Simulation summary

PBEsol gives trilithium nitride (space group Pm-3m) (+2% uniaxial strain along [001], other dimensions held) a calculated min. direct gap of 1.603 eV.
HSE06 predicts that AgCuZnGeTe4 (space group I-4) (-1.5% biaxial strain in the (001) plane) (remark: doubtful) has a calculated min. direct gap of 0.442 eV.
RS-DDH predicts that MgZn5Se6 (space group Pmm2) has a calculated min. direct gap of 2.680 eV.
HSE06 gives In2GaN3 (space group P-3m1) (+1.5% uniaxial strain along [0001], other dimensions held) a calculated min. direct gap of 1.487 eV.
HISS+SOC predicts that ZnSnAsSb (space group R3m) has a calculated min. direct gap of 0.703 eV.
HSE06 predicts that Au2ZnSiO4 (space group I-4) (on the lattice of Ag2ZnSiO4) (remark: doubtful) has a calculated min. direct gap of 0.841 eV.
PBEsol gives Mg3STe2 (space group P-3m1) (+2% biaxial strain in the (10-10) plane, other dimensions held) a calculated min. direct gap of 0.978 eV.
GW (G₀W₀@PBE) predicts that Sr2RuH6 (space group Fm-3m) has a calculated min. direct gap of 3.630 eV.
HSE12s gives Zr2N2O (space group I4/mmm) a calculated min. direct gap of 3.207 eV.
DD-RSH-CAM gives Rb2Li2GeO4 (space group C2/m) a calculated min. direct gap of 6.514 eV.
HSE06 gives InGa2AlSb4 (space group I-42m) a calculated min. direct gap of 0.811 eV.
DD-PBE0 gives CdI2-type hafnium disulphide (at 4 GPa) a calculated min. direct gap of 2.255 eV.
HSE06 gives Be2SSe (space group P-4m2) (at 1.5 GPa) a calculated min. direct gap of 3.589 eV.
When CdP4 (P21/c) is measured, the band gap is 0.91 eV. HLE16 predicts that cadmium tetraphosphide (space group P21/c) has a calculated min. direct gap of 1.490 eV.
HSE12s gives α-NSe (at 2 GPa) a calculated min. direct gap of 2.564 eV.
revTPSS gives MgZn2SeTe2 (space group P3m1) a calculated min. direct gap of 0.779 eV.